Computed values

ordered Al$_{0.75}$In$_{0.25}$Sb$_{0.5}$As$_{0.5}$ in Cmm2; revPBE (remark: doubtful: it includes the strain energy of another functional's geometry); enthalpy of mixing ΔH$_{mix}$ from the P-43m end members Al$_3$InSb$_4$ and Al$_3$InAs$_4$: 30.54 meV/atom
ZrTiO4 in C2, (100) surface, 9.7 Å film; PBEsol; surface energy σ: 0.97 J/m2
rock-salt NbC in Fm-3m, (001) surface, 8.9 Å film; LDA; surface energy σ: 1.83 J/m2; vs experiment: NbC (Fm-3m): mean surface energy 2.35 J/m²
Pt$_2$CuIn intermetallic in P4/mmm, tin dopant on an indium site (SnIn), x_Sn = 12.5%; PBE; DOS near E$_F$ (about ±0.4 eV): 0.279 states/eV per atom
Cu3Au-type Pt$_3$Cd (111) surface, 9.2 Å thick film; r²SCAN; DOS near E$_F$ (about ±0.2 eV): 0.990 states/eV per atom
SnPbS2 in P4/mmm; PBEsol; elastic Debye temperature θ$_D$: 253.0 K
titanium tantalum nitride TiTaN$_2$ in P-3m1, neutral nitrogen vacancy (VN), 36-site supercell; r2SCAN+SOC; DOS near E$_F$ (about ±0.4 eV): 0.547 states/eV per atom
pyrite-type NiS2 in Pa-3, (110) surface, 5.9 Å film; PBEsol; WF: 5.13 eV
Ge1 Mo1 Si1 (110) surface in I4mm, 7.0 Å thick film; PBEsol+SOC; DOS near E$_F$ (about ±0.2 eV): 0.712 states/eV per atom
ordered AlSe$_{0.5}$S$_{0.5}$ in R3m, isolated sheet, 1 ML; HSE06@PBE (remark: doubtful); IP: 6.52 eV
MgZn5Se6 in Pmm2, neutral Zn vacancy (site 2 of 3), 24-atom cell; r²SCAN; mean outward relaxation of the nearest neighbours around the defect: -0.097 Å; maximum host-atom displacement Δr$_{max}$: 0.175 Å
C1 Ge3 in P3m1, neutral germanium vacancy (VGe) (site 4 of 6), 32-site supercell; PBEsol; mean outward relaxation of the nearest neighbours around the defect: -0.492 Å; maximum host-atom displacement Δr$_{max}$: 0.557 Å
Si (111) surface, H-capped slab of thickness 15.7 Å; rSCAN (remark: doubtful: it includes the strain energy of another functional's geometry); surface energy referenced to the bulk and molecular H$_2$: 0.100 J/m2
Co in Fm-3m, ruthenium at a substitutional site (RuCo), x_Ru = 6.25%; PBE; cell length a: 3.550 Å; average distance from the dopant site to its 12 nearest neighbors: 2.547 Å; relative variation of the volume per atom: 2.521 %
Si2N2O in Cmc21, neutral Si vacancy, 30-atom cell; PBEsol; mean outward relaxation of the nearest neighbours around the defect: 0.091 Å; maximum host-atom displacement Δr$_{max}$: 0.229 Å
TaSe2 in P63/mmc, sheet, 1 layer; PET-OMAD-S (machine-learned potential) (remark: doubtful: it includes the strain energy of another functional's geometry); formation energy: -0.82 eV per atom
Mn$_3$Ir intermetallic in P6$_3$/mmc, (0001) surface, 6.0 Å thick film; PBEsol (remark: doubtful); WF: 5.14 eV
LaCu2Sn2 in P4/nmm, (100) surface, 6.8 Å film; r²SCAN (remark: doubtful: it includes the strain energy of another functional's geometry); surface energy σ: 1.07 J/m2
Ta2MoCo in Fm-3m; EAM (force field); aggregate compressional wave velocity V$_P$: 4.207 km s⁻¹; isotropic aggregate V$_S$: 1.923 km s⁻¹; elastic Debye temperature θ$_D$: 257.1 K
Se1 Te5 (100) surface in C2, 5.9 Å thick film; PBEsol; calculated energy band gap: 0.32 eV
RbLaS2 in #166, yttrium-for-lanthanum substitution, 1 in 7; AM05 (remark: doubtful: it includes the strain energy of another functional's geometry); ΔE$_{sub}$: 0.16 eV
Ge1 Si1 V1 in F222; r²SCAN (remark: doubtful: it includes the strain energy of another functional's geometry); formation energy: -0.22 eV per atom
tantalum oxide Ta$_2$O$_5$ in Cmmm; PET-MAD-S 1.6 (machine-learned potential); V/N: 13.8 Å³ per atom; vs experiment: Ta2O5 (Pmmm): volume 12.73 Å³/atom (diffraction)
ordered HfS$_{0.5}$Se$_{0.5}$Te in Cm, chlorine dopant on a sulfur site (ClS) (site 2 of 2), 1 out of 4; PBE+D3(BJ); DOS near E$_F$ (about ±0.4 eV): 0.241 states/eV per atom